| compound | symmetry | system | functional | remark | cell volume per atom [Å³ per atom] | expt. |
|---|---|---|---|---|---|---|
| MnTe | P63/mmc | at 6 GPa | PET-OMat-S (machine-learned potential) | doubtful: it relaxed to a cell whose proportions differ from the given one's by over 8% | 21 | MnTe (Fm-3m) at ambient pressure: volume 26.73 Å³/atom (diffraction) |
| monoclinic Cd4SSeTe2 | Pm | at 1 GPa | Stillinger-Weber (force field) | - | 29 | - |
| CuAu-ordered CuInS2 | P-4m2 | - | DFT-PBE | - | 22 | CuInS2 (I-42d): volume 21.22 Å³/atom (diffraction) |
| cubic NiPd | Pm-3m | - | DFT-PBE | - | 13 | - |
| cubic Pb2NbSnO6 | Fm-3m | - | MACE-MPA-0 (machine-learned potential) | - | 14 | - |
| hexagonal cadmium(II) telluride | P6422 | - | DFT-PBEsol | doubtful | 30 | CdTe (F-43m): volume 34.01 Å³/atom (diffraction) |
| 2H-aluminum monophosphide | - | - | DFT-PBEsol | - | 20 | - |
| beta-trisilicon tetranitride | P63/m | [1-100] axis strained uniaxially by -3% | DFT-r2SCAN | - | 10 | unstrained Si3N4 (P63/m): volume 10.40 Å³/atom (295 K, diffraction) |
| tetragonal BAlAs2 | P-4m2 | - | DFT-PBEsol | - | 18 | - |
| trigonal InAlP2 | P3m1 | - | PBEsol+D3(BJ) | - | 23 | - |
| monoclinic HfWTi2O8 | Pm | [100] axis strained uniaxially by -1.5% | DFT-PBEsol | - | 11 | - |
| rock-salt lead monotelluride | Fm-3m | - | DFT (LDA) | - | 32 | volume 33.73 Å³/atom (diffraction) |
| triclinic SbTiNbO6 | P-1 | under biaxial strain of +0.5% in the (001) plane | DFT-PBEsol | - | 12 | - |
| orthorhombic GeSi2O6 | C222 | - | PET-OMat-S+D3(BJ) (machine-learned potential) | - | 15 | - |
| tetragonal dimercury dichloride | I4/mmm | - | rev-vdW-DF2 | - | 28 | volume 27.35 Å³/atom (diffraction) |
| ZrGeO4 | Pmn21 | -1.5% biaxial strain in the (100) plane | MS2 | - | 11 | unstrained ZrGeO4 (I41/a): volume 10.41 Å³/atom (diffraction) |
| Ga2PSb | R3m | - | DFT (LDA) | - | 24 | - |
| Al2B2Sb3P | P-6m2 | - | PBE+D3(BJ) | - | 20 | - |
| rhombohedral Na2SnWO6 | R-3 | under biaxial strain of +1.5% in the (0001) plane | DFT-PBEsol | - | 12 | - |
| monoclinic CrPtTe4 | P2/m | - | rev-vdW-DF2 | - | 25 | - |
| BaCaRu2O6 | I-42m | - | SevenNet-0 (machine-learned potential) | - | 13 | - |
| rhombohedral CdTiPAs | R3m | - | PET-MAD-S 1.6 (machine-learned potential) | - | 25 | - |
| orthorhombic CsAuO | Cmcm | - | PBE+U+D3 | - | 31 | CsAuO (I4/mmm): volume 26.54 Å³/atom (diffraction) |
| hexagonal Ag2V3S6Te | P-62m | [1-100] axis strained uniaxially by +2.4% | PET-OMat-S (machine-learned potential) | - | 18 | unstrained Ag2V3S6Te (P-62m): volume 17.74 Å³/atom (293 K, diffraction) |
| rhombohedral LaYAl2O6 | R32 | under biaxial strain of +0.75% in the (10-10) plane | DFT-r2SCAN | - | 11 | - |
| orthorhombic TaW2CN2 | Amm2 | - | DFT-PBEsol | - | 10 | - |
| Li3Ag3Sn2 | Pmm2 | -3% biaxial strain in the (001) plane | DFT-PBE | - | 18 | - |
| beta-cupric pyrophosphate | C2/m | - | vdW-DF | - | 12 | volume 10.91 Å³/atom (diffraction) |
| trigonal W4S7Se | P3m1 | - | PBE+D3(BJ) | - | 18 | - |
| trigonal Cs2PbSiO4 | P-3m1 | - | PW91 | - | 18 | - |
| In5AlP4As2 | Cm | - | MACE-MPA-0 (machine-learned potential) | - | 26 | - |
| trigonal Mg2ZnO3 | P-3m1 | [0001] axis strained uniaxially by -1.6% | DFT-PBEsol | - | 9 | - |